Computed values

We ran GFN1-xTB (tight binding) on wurtzite boron phosphide (under uniaxial strain of -1.6% in the [11-20] direction) and found that its computed smallest valence-to-conduction band gap at the same k-point is 2.501 eV. When BP (F-43m) is measured, the smallest direct gap is 4.25 eV (film, photo- and electroreflectance).

When Al1 La2 Sb1 Te6 (Cm) is calculated with r²SCAN+D3(BJ)-ATM, the computed smallest valence-to-conduction band gap at the same k-point is 1.077 eV.

When Ca4P2ClBr (P2/m) (on the lattice of Sr4P2ClBr) is calculated with r²SCAN, the computed bandgap energy is 2.29 eV.

We ran r²SCAN on Cd3 S3 Te1 Zn1 (R3m) and found that its volume is 26.0 A^3/atom.